Simulation summary

Within DFT (r2SCAN), BaCoO3 in P63/mmc is found to have a maximum magnetic moment on an individual atom of 0.66 Bohr magnetons, a spontaneous magnetization of 0.19 T, an abs(P(EF)) of 100 % and an energy gain of the FM state over the most stable alternative spin configuration of 18 meV per magnetic atom. In experiments on BaCoO3 (hexagonal, chains of face-sharing CoO6 octahedra, P63/mmc), the ordered moment is 0.53 μB (for Co, neutron powder diffraction).
Ta3Co3BeP2 in P-62m was studied in DFT (r2SCAN), where its volumetric mass density equals 11.87 g/cm³, its decomposition energy ΔEd (compound minus competing phases) equals 44 meV per atom, its cohesive energy Ec equals 5.99 eV/atom and its D(EF) equals 0.23 per eV per atom.
Within DFT (r2SCAN), CsHgGaSn in Pnma is found to have a net magnetization of 0.00 μ_B/atom.
Within DFT (PBE), EuRhSi in P4/nmm is found to have a net magnetization of 0.00 μ_B/atom.
Within DFT (r2SCAN), ordered Cs0.5Li0.5F in C2/c is found to have a bulk modulus B0 of 33 GPa.
Within a learned potential, on a structure that the potential relaxed and DFT didn't, Be18Al2C9N2 in Imm2 is found to have a volume after relaxation with a machine-learning interatomic potential instead of DFT of 7.20 Å³ per atom, a ΔEf with both energy and relaxation from an ML potential instead of DFT of -0.466 eV/atom and a MLIP energy above competing phases (MLIP-relaxed structure, no DFT relaxation) of 48 meV per atom.
Within r2SCAN+U+rVV10, TlCrCl3 in P2_1/c is found to have a maximum magnetic moment on an individual atom of 3.42 Bohr magnetons, a spontaneous magnetization of 0.00 T and an energy gain of the FM state over the most stable alternative spin configuration of -4 meV per magnetic atom.
Ba6Hf5S16 in I4/mmm was studied in r2SCAN+rVV10, where its net magnetization equals 0.00 μ_B/atom.
Within r2SCAN+U, 2H-BaNiO3 in P63/mmc is found to have an E_form of -1.88 eV/atom.
Within hybrid DFT (HSE06), CsAsS2 in P2_1/c is found to have a computed minimum vertical gap between the valence and conduction bands of 2.80 eV.
magnesium hydroxyfluoride in P2_1/m was studied in vdW-DF3-opt2, where its area-normalized exfoliation energy equals 33.3 meV/Å^2.
Within r2SCAN+rVV10, CrBrCl in Pmn21 is found to have a ferromagnetic stabilization energy at fixed geometry of -4.4 meV per magnetic atom, a relative volume difference between parallel and antiparallel spin alignments (parallel minus antiparallel) of 0.56 % and a magnitude of the volume change needed to make the two magnetic orders degenerate of 1.7 %.
Within r2SCAN+U fit to orders, Li2NiFe3F12 in P2 (transition: Curie) is found to have a TC^MFA (total-energy mapping) of 147 K, a Weiss constant from a fit to ordered spin states of -28 K, a spin-wave bandwidth from exchange constants fitted to magnetic orderings of 50 meV and a spin stiffness D (fit to magnetic orderings) of 34 meV Å².
praseodymium(III) oxide in C2/c was studied in DFT (r2SCAN), where its E_form equals -3.48 eV/atom. When Pr2O3 (hexagonal, P-3m1) is measured, the formation enthalpy is -432.5 kcal/mol (298 K).
SrV2F6 in P-31m was studied in DFT (r2SCAN), where its net magnetization equals 0.00 μ_B/atom.
nickel thiocyanate in C2/m was studied in r2SCAN+rVV10, where its computed bandgap energy equals 1.48 eV. Experimentally, Ni(SCN)2 (C2/m) has a band gap of 2.5 eV (powder, diffuse reflectance).
Within DFT (r2SCAN), AgAuBr2 in C2/m is found to have an E_form of -0.26 eV/atom.
Hf2OsB2 in P4/mbm was studied in DFT (r2SCAN), where its net magnetization equals 0.00 μ_B/atom.
BSF in R3m was studied in rev-vdW-DF2, where its mean atomic volume equals 13.8 Å³ per atom.
Within DFT (r2SCAN), Bi2VO5 in Cmc2_1 is found to have a computed minimum vertical gap between the valence and conduction bands of 0.28 eV.
Within DFT (r2SCAN), K2Cd2Te3 in Cmc2_1 is found to have a net magnetization of 0.00 μ_B/atom.
Within a learned potential, which relaxed it where DFT didn't, Fe12SnN4 in Im-3 is found to have a MLFF-relaxed volume of 11.01 Å³ per atom, a MLIP formation energy of the MLIP-relaxed structure of 0.091 eV/atom and an energy above hull after MLIP-only relaxation of 122 meV per atom.
Within a learned potential, on a structure that the potential relaxed and DFT didn't, CsCuMnF5 in C2/m is found to have a volume after relaxation with a machine-learning interatomic potential instead of DFT of 14.76 Å³ per atom, a ΔEf with both energy and relaxation from an ML potential instead of DFT of -2.548 eV/atom and a MLIP energy above competing phases (MLIP-relaxed structure, no DFT relaxation) of 47 meV per atom.
Within DFT (PBE), TeO3 in Fd-3m is found to have a computed bandgap energy of 0.22 eV. Experimentally, TeO3 (VF3-type rhombohedral (phase I, beta-TeO3), R-3c) has a band gap of 3.25 eV (powder).
Within the Bethe-Salpeter equation (on r2SCAN's bands), Rh2TaSbO8 in Imm2 (gap: HSE06) is found to have a BSE-calculated electron–hole binding energy of the lowest-lying spin-singlet exciton of 0.205 eV and an energy of the first non-dark singlet exciton relative to the lowest singlet of 35 meV.
Within DFT (r2SCAN), BaYCuS3 in Cmcm is found to have a net magnetization of 0.00 μ_B/atom.
RbSbAsF7 in P1 was studied in r2SCAN+D3, where its E_form equals -2.55 eV/atom.
Sc2InGa in Fm-3m was studied in DFT (r2SCAN), where its net magnetization equals 0.00 μ_B/atom.
Within r2SCAN+U, KMn2O4 in P21 is found to have a maximum magnetic moment on an individual atom of 3.89 Bohr magnetons, a spontaneous magnetization of 0.00 T and an energy gain of the FM state over the most stable alternative spin configuration of -2 meV per magnetic atom.
Within DFT (r2SCAN), beta-CeZnPO is found to have a net magnetization of 0.00 μ_B/atom.
Within DFT (r2SCAN), Rb2CuFeS4 in Fddd is found to have a mean atomic volume of 25.9 Å³ per atom.
Within DFT (r2SCAN), PtAuSn3Sb3 in P-1 is found to have an E_form of -0.24 eV/atom.